YBiFeCrO₆ (space group Pc) by HSE06 -> calculated lowest direct bandgap 2.73 eV, crystal density 7.31 g cm⁻³, decomposition energy ΔEd (compound minus competing phases) 42 meV per atom
CuInTe₂ (space group P2₁2₁2₁) by HSE06 -> calculated lowest direct bandgap 1.11 eV; vs experiment: CuInTe2 (I-42d): band gap 1.0 eV
RbCuTe (space group P6₃/mmc) by HSE06 -> calculated lowest direct bandgap 1.60 eV, calculated SOC-corrected band gap 1.42 eV
ZnUO₄ (space group P2₁/c) by r²SCANh -> calculated lowest direct bandgap 3.14 eV, crystal density 7.77 g cm⁻³
Bi₂MgO₄ (space group P4/ncc) by HSE06 -> calculated lowest direct bandgap 3.66 eV
Li₂O (space group P4₂/mnm) by HSE06 -> calculated lowest direct bandgap 5.21 eV
CaPbS₂ (space group Fd3̄m) by HSE06 -> calculated lowest direct bandgap 2.88 eV
PdP₂ (space group C2/c) by r2SCAN -> calculated lowest direct bandgap 0.94 eV
Ti₄Sb₂Se₃S₈ (space group P1̄) by HSE06 -> calculated lowest direct bandgap 0.66 eV, calculated SOC-corrected band gap 0.62 eV
K₂ZrTe₃ (space group C2/m) by HSE06 -> calculated lowest direct bandgap 1.89 eV, calculated SOC-corrected band gap 1.49 eV
ZnO (space group Pm-3n) by HSE06 -> calculated lowest direct bandgap 2.70 eV; vs experiment: ZnO (P63mc): band gap 3.35 eV (300 K)
Mg4W3Mo2N10H2 (space group P63/mmc) by HSE06 -> calculated lowest direct bandgap 2.36 eV, calculated SOC-corrected band gap 1.09 eV
Lu₃GeV₇WO₂₄ (space group P1) by HSE06 -> calculated lowest direct bandgap 2.56 eV, crystal density 6.03 g cm⁻³, decomposition energy ΔEd (compound minus competing phases) 74 meV per atom
MgB₂C₂ (space group Pnnm) by HSE06 -> calculated lowest direct bandgap 2.62 eV
CsTaS₃ (space group Cmc2₁) by HSE06 -> calculated lowest direct bandgap 1.13 eV
SrPbS2 (space group R-3m) by HSE06 -> calculated lowest direct bandgap 2.46 eV
RbBi3O5 (space group P21/c) by HSE06 -> calculated lowest direct bandgap 4.07 eV
Rb2ZnSnO4 (space group C2221) by HSE06 -> calculated lowest direct bandgap 3.62 eV, calculated SOC-corrected band gap 3.61 eV
Zn2NiAl2F14 (space group P-3) by HSE06 -> calculated lowest direct bandgap 3.37 eV
Ag₂Nb₃O₇F₃ (space group P2₁) by r2SCAN -> calculated lowest direct bandgap 2.62 eV, calculated SOC-corrected band gap 2.46 eV
(NH₄)₆Rb₃TlMg₉RuF₃₀ (space group P1) by HSE06 -> calculated lowest direct bandgap 4.20 eV, calculated SOC-corrected band gap 4.08 eV, crystal density 3.54 g cm⁻³, decomposition energy ΔEd (compound minus competing phases) 38 meV per atom
LiY2SbO6 (space group P21/c) by HSE06 -> calculated lowest direct bandgap 6.23 eV, calculated SOC-corrected band gap 6.15 eV
BiGaTeO6 (space group P-31c) by HSE06 -> calculated lowest direct bandgap 4.02 eV, calculated SOC-corrected band gap 3.11 eV, crystal density 7.23 g cm⁻³, decomposition energy ΔEd (compound minus competing phases) -35 meV per atom; vs experiment: BiGaTeO6 (P312): band gap 3.49 eV (298 K, UV-vis diffuse reflectance)
CaAlTaO₅ (space group P2₁/c) by HSE06 -> calculated lowest direct bandgap 5.65 eV
Cs3In2AlTe6 (space group I4/mcm) by HSE06 -> calculated lowest direct bandgap 2.13 eV, calculated SOC-corrected band gap 1.80 eV
ordered Mg₀.₅Zn₀.₅Te (space group P4̄m2) by HSEsol -> calculated lowest direct bandgap 2.47 eV, crystal density 4.70 g cm⁻³, decomposition energy ΔEd (compound minus competing phases) 18 meV per atom
K₂Ge₂O₅ (space group P2₁/c) by HSE06 -> calculated lowest direct bandgap 4.94 eV, calculated SOC-corrected band gap 4.94 eV
MnGeO₃ (space group I4₁/a) by HSE06 -> calculated lowest direct bandgap 2.60 eV, crystal density 5.24 g cm⁻³, decomposition energy ΔEd (compound minus competing phases) 35 meV per atom; vs experiment: MnGeO3 (orthopyroxene (enstatite type), Pbca): density 4.777 g/cm³ (X-ray lattice constants)
Zn4Be16Se19 (space group I-4) by HSE06 -> calculated lowest direct bandgap 3.35 eV, calculated SOC-corrected band gap 3.06 eV
AlSiCN (space group Pmn2₁) by HSE06 -> calculated lowest direct bandgap 4.78 eV
Bi₂WO₆ (space group P2₁2₁2₁) by HSE06 -> calculated lowest direct bandgap 3.52 eV, calculated SOC-corrected band gap 3.11 eV
Al₂V₄O₉ (space group P3̄c1) by HSE06 -> calculated lowest direct bandgap 2.38 eV, crystal density 4.66 g cm⁻³, decomposition energy ΔEd (compound minus competing phases) 30 meV per atom